Simulation summary

Formula; Symmetry; Case; Method; Result; experiment
TaTi2PdSi4; Pmmm; -; GGA-PBEsol; "length of lattice vector a 3.663 Å; unit-cell parameter b 4.363 Å; unit-cell edge length c 7.221 Å; mass per unit volume 7.130 g cm⁻³; nearest-neighbor distance averaged over all atoms 2.555 Å"; -
LuScSi2O7; C2; +1.6% biaxial strain in the (010) plane; GGA-PBEsol; "length of lattice vector a 6.700 Å; unit-cell parameter b 8.473 Å; unit-cell edge length c 4.777 Å; mass per unit volume 4.860 g cm⁻³; nearest-neighbor distance averaged over all atoms 1.732 Å; shortest Si nearest-neighbour distance 1.641 Å"; -
tetragonal Fe2As; -; -; GGA-PBE; "length of lattice vector a 3.670 Å; unit-cell edge length c 5.784 Å; mass per unit volume 7.955 g cm⁻³; nearest-neighbor distance averaged over all atoms 2.404 Å; shortest As nearest-neighbour distance 2.393 Å; first-shell As bond distance (max.) 2.611 Å"; a = 3.627, c = 5.973 Å (Cu2Sb type)
K4MgCo3F12; C2, monoclinic; -; PBE+U; "length of lattice vector a 16.40 Å; unit-cell parameter b 8.201 Å; unit-cell edge length c 4.108 Å; interaxial angle β in the conventional cell 90.00 degrees"; -
HfGeSi2O8; Pm; +3% biaxial strain in the (010) plane; GGA-PBEsol; "length of lattice vector a 4.517 Å; unit-cell parameter b 2.822 Å; unit-cell edge length c 9.193 Å; mass per unit volume 6.170 g cm⁻³; nearest-neighbor distance averaged over all atoms 1.868 Å; shortest Hf nearest-neighbour distance 2.004 Å"; -
InGa2AlO6; R3, rhombohedral; biaxially strained by +1.2% in the (0001) plane; GGA-PBEsol; "length of lattice vector a 5.139 Å; unit-cell edge length c 13.52 Å; mass per unit volume 6.078 g cm⁻³; nearest-neighbor distance averaged over all atoms 1.950 Å; shortest O nearest-neighbour distance 1.930 Å; first-shell O bond distance (max.) 2.272 Å"; -
cubic CsPbBr3; -; -; r²SCAN; "length of lattice vector a 5.944 Å; mass per unit volume 4.586 g cm⁻³; nearest-neighbor distance averaged over all atoms 3.218 Å; shortest Pb nearest-neighbour distance 2.972 Å; first-shell Pb bond distance (max.) 2.972 Å"; "a = 5.87 Å (diffraction); CsPbBr3 (orthorhombic, Pnma): density 4.87 g/cm³ (300 K)"
Sm2Co7B3; P6/mmm, hexagonal; -; GGA-PBE; "length of lattice vector a 5.090 Å; unit-cell edge length c 12.69 Å"; a = 5.088 Å (298 K)
Sn3GeSe8; P-3m1, trigonal; -; PBE+D3(BJ); "length of lattice vector a 3.788 Å; unit-cell edge length c 23.84 Å; mass per unit volume 5.944 g cm⁻³; nearest-neighbor distance averaged over all atoms 2.696 Å"; -
SnGeN2; Ima2; -; GGA-PBEsol; "length of lattice vector a 5.627 Å; unit-cell parameter b 7.693 Å; unit-cell edge length c 5.089 Å; mass per unit volume 6.614 g cm⁻³; nearest-neighbor distance averaged over all atoms 1.955 Å; shortest N nearest-neighbour distance 1.831 Å"; -
Ho6Ni2Sn; Immm, orthorhombic; -; GGA-PBE; "length of lattice vector a 9.228 Å; unit-cell parameter b 9.646 Å; unit-cell edge length c 10.12 Å"; -
PbGeP2; R3m, rhombohedral; -; rev-vdW-DF2; "length of lattice vector a 3.847 Å; unit-cell edge length c 26.02 Å; mass per unit volume 5.105 g cm⁻³; nearest-neighbor distance averaged over all atoms 2.425 Å; shortest Ge nearest-neighbour distance 2.302 Å; first-shell Ge bond distance (max.) 2.438 Å"; -